Calculated properties

formula & space group & theory & mean atomic volume [Å³ per atom] & experimental value \\
\hline
Ca$_{2}$LaMg$_{2}$Ge$_{2}$O$_{12}$As & Ibca, no. 73 & r2SCAN & 12.2 & - \\
Ru$_{2}$ThSi$_{2}$ & I4/mmm, no. 139 & r2SCAN & 17.3 & - \\
CdBi$_{2}$O$_{4}$ & C2/m, no. 12 & r2SCAN+rVV10 & 16.9 & CdBi2O4 (I41/amd): volume 17.49 Å³/atom (293 K, diffraction) \\
GeSeS & I2$_{1}$2$_{1}$2$_{1}$, no. 24 & r2SCAN+rVV10 & 25.2 & - \\
TaFeBa$_{2}$O$_{6}$ & Fm$\bar{3}$m, no. 225 & r2SCAN+U & 13.4 & - \\
hexagonal Al$_{2}$BaO$_{4}$ & P6$_{3}$, no. 173 & r2SCAN & 14.9 & volume 14.95 Å³/atom (diffraction) \\
Y8Pd24B & Pm-3m & r2SCAN & 16.8 & - \\
PtCOI$_{2}$ & C2/c, no. 15 & r2SCAN+rVV10 & 28.3 & - \\
KGa2Mo6N9 & P-6 & r2SCAN & 12.0 & - \\
ZnCdAsI & Pna2$_{1}$, no. 33 & r2SCANh & 30.3 & - \\
CaHfC$_{3}$N$_{6}$ & R3c, no. 161 & HSE06 & 15.3 & - \\
Sn$_{4}$ZnPt$_{5}$Pd$_{4}$Sc$_{5}$ & R3m, no. 160 & r2SCAN & 17.8 & - \\
InLiS$_{2}$ & R$\bar{3}$m, no. 166 & r2SCAN+rVV10 & 18.5 & InLiS2 (Pna21): volume 22.43 Å³/atom (diffraction) \\
LuYO$_{4}$ & Cm, no. 8 & r2SCAN & 12.5 & - \\
Heusler AlMnNi$_{2}$ & - & r2SCAN & 12.0 & - \\
InAlBi2 & I-42d & r2SCAN+rVV10 & 34.7 & - \\
Be$_{4}$Cu$_{3}$Pt & Im$\bar{3}$m, no. 229 & r2SCAN & 10.1 & - \\
Be$_{7}$HgTe$_{8}$ & C2, no. 5 & r2SCAN & 24.0 & - \\
SnMg$_{26}$Se$_{27}$ & F$\bar{4}$3m, no. 216 & HSEsol & 26.3 & - \\
Y11GaW12O48 & P1 & r2SCAN+U & 12.6 & - \\
AlGa$_{3}$Mo & R$\bar{3}$m, no. 166 & r2SCAN & 19.9 & - \\
In$_{2}$Pt$_{2}$Ba & I4/mmm, no. 139 & r2SCAN & 24.3 & - \\
TiCs$_{2}$Se$_{3}$ & C2/m, no. 12 & r2SCAN+rVV10 & 37.9 & - \\
Pd2AgHg & P4/mmm & r2SCAN & 16.7 & - \\
Zr$_{2}$Y$_{15}$N$_{19}$ & P4/mmm, no. 123 & r2SCAN & 14.7 & - \\
Th3Ni4Sb4 & I-42m & r2SCAN & 24.5 & - \\
PbZn4SnO4 & P1 & r2SCAN+rVV10 & 15.3 & - \\
ordered Mg$_{0.25}$Zn$_{0.75}$O & Pmc2$_{1}$, no. 26 & r2SCANh & 11.7 & - \\
V$_{3}$AgCeCa$_{3}$O$_{13}$ & P$\bar{1}$, no. 2 & r2SCAN+U & 13.5 & - \\
PaCo4Te & R3m & r2SCAN & 15.4 & - \\
ReUB$_{4}$ & Pbam, no. 55 & r2SCAN & 10.3 & - \\
Mo$_{2}$Ti$_{2}$In$_{2}$N$_{3}$ & R$\bar{3}$m, no. 166 & r2SCAN & 13.3 & - \\